First-principles data

SrTiO₃ (strontium titanate) (space group P2₁/m) was studied in r²SCAN, where its r2SCAN gap without the coupling equals 4.49 eV. As measured, SrTiO3 (cubic perovskite, Pm-3m) has a band gap of 3.2 eV. Within r²SCAN, PtSnSb (space group P2₁/c) is found to have a field gradient Vzz (Sn) of -14.9 ×10²¹ V/m², a field gradient's asymmetry (Sn) of 0.11, a field gradient Vzz (Sb) of -10.6 ×10²¹ V/m², a field gradient's asymmetry (Sb) of 0.89, a quadrupole coupling size (Sb) of 139 MHz and a highest NQR line (Sb) of 37.4 MHz. Ag3Zn8Ga2 (space group R-3m) was studied in r²SCAN, where its mean Bader charge (Ag) equals -0.16 e, its mean Bader charge (Zn) equals 0.06 e and its mean Bader charge (Ga) equals 0.00 e. AgMn4Se8 (space group F-43m) was studied in r²SCAN, where its elastic constant (C11) equals 63.6 GPa, its elastic constant (C12) equals 41.2 GPa and its elastic constant (C44) equals 20.0 GPa. Within HSE06, C₁₆H₂₃NO₈ (space group P1) is found to have a theoretical band gap of 3.9 eV. Sr₂Au₄Zn₃Ge (space group P4̄m2) was studied in r²SCAN, where its absorption of a small sphere in water (400 to 700 nm) equals 19 μm²/μm³ and its absorption of a small sphere in water (700 to 1350 nm) equals 3.6 μm²/μm³. Gd₆TcO₁₂ (space group R3̄) was studied in r²SCAN, where its nearest neighbours (Tc–O) equals 1.94 Å and its nearest neighbours (Gd–O) equals 2.22 Å. C₃₂H₂₈F₆N₈O₄Zn (space group P1̄) was studied in r²SCAN+rVV10, where its mean electron mass equals 6.30 m_e. B₄CO₄ (space group I4̄) was studied in r²SCAN, where its electron density of states mass equals 0.92 m_e, its effective density of conduction states at 300 K equals 2.2e+19 per cm³, its distance to the next conduction band equals 2.12 eV, its hole mass equals 2.5 m_e, its hole density of states mass equals 3.4 m_e and its effective density of valence states at 300 K equals 1.6e+20 per cm³. VIrPt₂ (space group Ama2) was studied in r²SCAN, where its volume equals 14 Å³/atom. Rb₃La₃HfS₈ (space group R3̄m) was studied in r²SCAN+rVV10, where its energy above hull equals 34 meV/atom, its cohesive energy equals 5.20 eV/atom, its density equals 3.99 g/cm³ and its formation energy with spin-orbit coupling equals -2.099 eV/atom. Within r²SCAN, CaLa2Au2 (space group P4/mbm) is found to have a mean interband ε2 from 800 to 2500 nm of 40. LaAs₂ (lanthanum diarsenide) (space group P2₁/c) was studied in HSE06, where its theoretical least direct gap equals 1.21 eV and its theoretical band gap with spin-orbit coupling equals 0.37 eV. Within r²SCAN, KTlReF6 (space group P-31c) is found to have an electron mass (in the ab plane) of 5.0 m_e and an electron mass (along c) of 1.2 m_e. NaEu₂Se₃ (space group Immm) was studied in r²SCAN+rVV10, where its states at the Fermi level per eV per atom of its element (Eu 5d) equals 0.060, its states at the Fermi level per eV per atom of its element (Eu 4f) equals 3.11 and its states at the Fermi level per eV per atom of its element (Se 4p) equals 0.20. Within r²SCAN, Mg2Ni3Zn (space group R-3m) is found to have a quadrupole coupling size (Ni) of 19.2 MHz, a highest NQR line (Ni) of 9.70 MHz, a field gradient Vzz (Zn) of -8.43 ×10²¹ V/m², a field gradient's asymmetry (Zn) of 0.00, a quadrupole coupling size (Zn) of 24.9 MHz and a highest NQR line (Zn) of 7.46 MHz. RbIn₃Cr₂O₈(OH)₆ (space group R3̄m) was studied in r²SCAN, where its field gradient Vzz (H) equals 3.93 ×10²¹ V/m², its field gradient's asymmetry (H) equals 0.08, its quadrupole coupling size (H) equals 0.271 MHz and its highest NQR line (H) equals 0.209 MHz. Within r²SCAN, La₂PdAg (space group P2₁/m) is found to have a resistivity times mean free path along worst axis of 21.1 ×10⁻¹⁶ Ω m². Li₃TaO₄ (lithium orthotantalate) (space group C2/m) was studied in r²SCAN, where its energy above hull equals 60 meV/atom, its cohesive energy equals 5.66 eV/atom, its density equals 5.92 g/cm³ and its formation energy with spin-orbit coupling equals -2.648 eV/atom. PdPt₃In₂Te₆ (space group P3̄m1) was studied in r²SCAN+rVV10 (remark: metallic, and in good metals electrons carry most of the heat), where its bulk over shear modulus equals 2.16, its longitudinal sound speed equals 3.21 km/s, its transverse sound speed equals 1.72 km/s, its mean sound speed equals 1.92 km/s, its Debye temperature equals 196 K and its minimum lattice thermal conductivity equals 0.44 W/(m K). Within r²SCAN+rVV10 shifted to the HSE06 gap, CsNaCdSe₂ (space group I4̄m2) is found to have a refractive index at 589 nm (across c) of 2.40 and a refractive index at 589 nm (along c) of 2.42. Ca2Ru2B2C (space group C2/m) was studied in r²SCAN, where its quadrupole coupling size (Ru) equals 102 MHz, its highest NQR line (Ru) equals 30.7 MHz, its field gradient Vzz (B) equals 1.27 ×10²¹ V/m², its field gradient's asymmetry (B) equals 0.96, its quadrupole coupling size (B) equals 1.25 MHz and its highest NQR line (B) equals 0.714 MHz. Ba2Sr4As3F2 (space group I4/mmm) was studied in r²SCAN+rVV10, where its volume equals 28 Å³/atom. La4BCl4 (space group C2/m) was studied in r²SCAN+rVV10, where its interband ε2 (0.5 eV) equals 25, its interband ε2 (0.75 eV) equals 16, its interband ε2 (1 eV) equals 16, its interband ε2 (1.25 eV) equals 11, its interband ε2 (1.5 eV) equals 9.0 and its interband ε2 (2 eV) equals 5.6. Cu₄Zn₂Ge (space group Cmmm) was studied in r²SCAN, where its resistivity times mean free path along worst axis equals 10.2 ×10⁻¹⁶ Ω m². Within r²SCAN+rVV10, Sn2Te2Se (space group R-3m) is found to have an interband ε2 (0.5 eV) of 46, an interband ε2 (0.75 eV) of 22, an interband ε2 (1 eV) of 14, an interband ε2 (1.25 eV) of 11, an interband ε2 (1.5 eV) of 12 and an interband ε2 (2 eV) of 17. Sc₂NiPtGa₄ (space group Amm2) was studied in r²SCAN, where its absorption of a small sphere in water (400 to 700 nm) equals 15 μm²/μm³ and its absorption of a small sphere in water (700 to 1350 nm) equals 5.4 μm²/μm³. Mg2Si (space group Fm-3m) was studied in r²SCAN, where its elastic constant (C11) equals 128 GPa, its elastic constant (C12) equals 23.3 GPa and its elastic constant (C44) equals 50.3 GPa. As measured, Mg2Si (Fm-3m) has a C11 of 121 GPa, a C12 of 22 GPa and a C44 of 46.4 GPa. Sc₂In₃UTe₆ (space group C2/m) was studied in r²SCAN+rVV10, where its volume equals 32 Å³/atom. Within r²SCAN+rVV10, C₁₃H₁₁BrF₃NO₄ (space group P1̄) is found to have a mean Bader basin volume (C) of 8.2 Å³, a mean Bader basin volume (H) of 6.1 Å³, a mean Bader basin volume (O) of 15.4 Å³, a mean Bader basin volume (N) of 14.2 Å³, a mean Bader basin volume (Br) of 35.7 Å³ and a mean Bader basin volume (F) of 15.4 Å³. TaNb₆Pd (space group Pm3̄) was studied in r²SCAN, where its field gradient Vzz (Ta) equals 0.00 ×10²¹ V/m², its field gradient Vzz (Nb) equals 11.2 ×10²¹ V/m², its field gradient's asymmetry (Nb) equals 0.22, its quadrupole coupling size (Nb) equals 86.5 MHz, its highest NQR line (Nb) equals 14.4 MHz and its field gradient Vzz (Pd) equals 0.00 ×10²¹ V/m². Within r²SCAN, Hf₃Ni₂AuZn₃ (space group P6̄2m) is found to have a quadrupole coupling size (Ni) of 26.6 MHz, a highest NQR line (Ni) of 13.3 MHz, a field gradient Vzz (Zn) of -3.37 ×10²¹ V/m², a field gradient's asymmetry (Zn) of 0.83, a quadrupole coupling size (Zn) of 9.94 MHz and a highest NQR line (Zn) of 2.70 MHz.